orthorhombic Ba2O6PbTi (Amm2, #38)
functional: HSE06
calculated bandgap energy: 1.69 eV

rhombohedral Ba2I7La (R-3m, #166)
functional: HSE06
calculated bandgap energy: 3.93 eV

YCu3Se3 (R-3)
functional: DD-r²SCANH with spin-orbit coupling
calculated bandgap energy: 1.87 eV
experimental value: YCu3Se3 (trigonal, P-3): band gap 0.88 eV (thermal gap from conductivity)

PdPtAg2 (R-3m)
functional: r2SCAN
calculated bandgap energy: 0.00 eV

orthorhombic BiO2Tl (Pmc21, #26)
functional: HSE06
calculated bandgap energy: 2.57 eV

MgIn2S4 (Imma)
functional: DD-r²SCANH with spin-orbit coupling
calculated bandgap energy: 2.44 eV

orthorhombic BaIn2Se4 (Cccm, #66)
functional: HSE06
calculated bandgap energy: 2.80 eV
experimental value: BaIn2Se4 (Fddd): band gap 2.62 eV (single crystal, 11 K, optical energy gap)

tetragonal Ba2NaO6V (I4/mcm, #140)
functional: HSE06
calculated bandgap energy: 3.64 eV

Be2ScF7 (Cmmm)
functional: PBE
calculated bandgap energy: 6.47 eV

trigonal LaLi3P2 (P-3m1, #164), start: r²SCAN
functional: GW (G0W0@r²SCAN)
calculated bandgap energy: 1.04 eV

tetragonal O11Ra7Rh2 (I4/mmm, #139)
functional: r2SCAN
calculated bandgap energy: 0.00 eV

orthorhombic Na2Po2Zn (Ibam, #72)
functional: HSE06
calculated bandgap energy: 1.58 eV